GW (G0W0@PBE) gives HfO6SnSr2 (space group Fm-3m) a calculated band gap of 5.72 eV. DFT-PBE predicts that GaMg3O6Sc (space group R3m) has an effective mass of electrons of 0.48 m_0. HSE06@PBE gives Ta3NbO10 (space group Pm) (+4.5% shear strain between [100] and [010]) a calculated band gap of 4.00 eV. AM05 gives ordered Sc0.5Al0.5N (space group P4/mmm) (remark: without LO-TO splitting) a highest phonon wavenumber at q = 0 (without LO–TO splitting) of 635 cm^-1. PBE+D3(BJ) gives NbW3S7Se (space group Pm) (+1.5% uniaxial strain along [010]) an atomic volume of 18.1 Å^3/atom. SevenNet-l3i5 (machine-learned potential) predicts that Co2FeNi (space group P-6m2) has an atomic volume of 10.7 Å^3/atom. DFT-PBE gives S5SeSn2Ti (space group P3m1) (at the lattice parameters of HfSn2S5Se) an effective mass of electrons of 0.44 m_0. DFT-r2SCAN gives FeLaO3 (space group Pm-3m) a total magnetic moment per atom of 0.76 Bohr magnetons per atom. When FeLaO3 (orthorhombic perovskite, Pnma) is measured, the saturation moment per atom is 0.0088 μB (single crystal, in a saturating field, weak ferromagnetic moment of canted antiferromagnet). DFT-PBE gives BiGaPd4Y4 (space group P4/m) (remark: doubtful) a DOS within ~0.2 eV of EF of 0.579 states/eV per atom. WC gives HfCrCN (space group R3m) (at 5 GPa) a total magnetic moment per atom of 0.59 Bohr magnetons per atom. rSCAN predicts that ordered Cd0.5Hg0.5S (space group P3m1) has a ΔEf of -0.54 eV/atom. GFN1-xTB (tight binding) predicts that C5Ge2Si5 (space group Cm) (under 8 GPa) (remark: doubtful: it relaxed to a cell whose proportions differ from the given one's by over 8%) has a calculated band gap of 0.00 eV. DFT-r2SCAN gives AlAs2In2Sb (space group P3m1) (remark: without LO-TO splitting) a highest phonon wavenumber at q = 0 (without LO–TO splitting) of 349 cm^-1. DFT-r2SCAN predicts that Si2Sn (space group Imm2) ([010]–[001] shear strain: +3.38%) (remark: doubtful: the k-points may have missed a band edge, or a crossing of bands) has an effective mass of electrons of 0.23 m_0. PET-OMat-S (machine-learned potential) gives CuNiRhRu (space group F-43m) a ΔEf of 0.31 eV/atom. PET-OMat-S (machine-learned potential) gives fct FePt (ε_biax = +0.5% in the (001) plane) a strain energy per atom of 0.839 meV atom⁻¹ and a ⟨σ∥⟩ (tension positive) of 1.972 GPa. DFT (LDA) gives CaHfKNbO6 (space group F-43m) a calculated Eg (direct) of 2.453 eV. DFT-PBE predicts that α-Sn (space group Fd-3m) (+1.6% uniaxial strain along [001], other dimensions held) (remark: without LO-TO splitting) has a highest phonon wavenumber at q = 0 (without LO–TO splitting) of 179 cm^-1. Experiment gives Sn (diamond cubic (alpha-Sn), Fd-3m) a highest zone-centre phonon of 198 cm⁻¹ (film, 300 K, Raman spectroscopy). PBE+D4 gives C6Yb (space group P6_3/mmc) (ε_biax = -2.25% in the (0001) plane) an atomic volume of 9.7 Å^3/atom. MACE-MPA-0 (machine-learned potential) predicts that Hf2Ge (space group I4/mcm) (-2% biaxial strain in the (001) plane) has an atomic volume of 18.9 Å^3/atom. PET-OMAD-S (machine-learned potential) predicts that rock-salt LuTe (space group Fm-3m) (remark: without LO-TO splitting) has a highest phonon wavenumber at q = 0 (without LO–TO splitting) of 123 cm^-1. PET-MAD-S 1.6 (machine-learned potential) predicts that monoclinic CoGe (space group C2/m) has an atomic volume of 12.9 Å^3/atom. DFT-HSE06 predicts that Hg3P2 (space group Pn-3m) has a calculated band gap of 0.00 eV. rev-vdW-DF2 gives ordered Sn0.5Ge0.5S (space group P4mm) (remark: without LO-TO splitting) a highest phonon wavenumber at q = 0 (without LO–TO splitting) of 204 cm^-1. AM05+SOC gives zinc-blende Sn0.5Ge0.5 (remark: doubtful: it includes the strain energy of another functional's geometry) a ΔEf of 0.03 eV/atom. PET-MAD-S 1.6 (machine-learned potential) predicts that C5Ta3Ti2 (space group C2/m) has a ΔEf of -0.91 eV/atom. r2SCAN+D3(BJ) gives BiKO6Zr2 (space group C2/m) a ΔEf of -2.69 eV/atom. PET-OMAD-S+D3(BJ) (machine-learned potential) predicts that ordered Sn0.2Si0.8C (space group R3m) (remark: without LO-TO splitting) has a highest phonon wavenumber at q = 0 (without LO–TO splitting) of 917 cm^-1. rVV10 gives As2B3GaN2 (space group Pmm2) a ΔEf of 0.15 eV/atom. MACE-MPA-0 (machine-learned potential) gives Ba4KOSb3 (space group I4/mcm) an atomic volume of 36.4 Å^3/atom. SevenNet-0 (machine-learned potential) predicts that FH6NaO6Se (space group R3) (remark: without LO-TO splitting) has a highest phonon wavenumber at q = 0 (without LO–TO splitting) of 3224 cm^-1. DFT (LDA) gives AuPt3 (space group Pm-3m) (at the lattice parameters of Ni3Au) a DOS within ~0.2 eV of EF of 0.825 states/eV per atom and a Fermi-surface average of vF of 5.078 10⁵ m/s.